Computed values

Crystal	Space group	Functional	Result	expt.
dimolybdenum nitride (Mo2N)	I41/amd	vdW-DF-cx	lattice parameter a 4.228 Å; c-axis lattice parameter 7.947 Å	a = 4.204 Å (β, tetragonal)
molybdenum borocarbide (Mo2BC)	Cmcm	rev-vdW-DF2	bulk modulus K 325 GPa	-
chromium arsenide (CrAs)	Pnma	r²SCAN0	atomic volume 17.1 Å³ per atom	volume = 15.57 Å³/atom (diffraction)
potassium peroxide (K2O2)	Cmce	r2SCAN meta-GGA	atomic volume 18.8 Å³ per atom	volume = 19.10 Å³/atom (diffraction)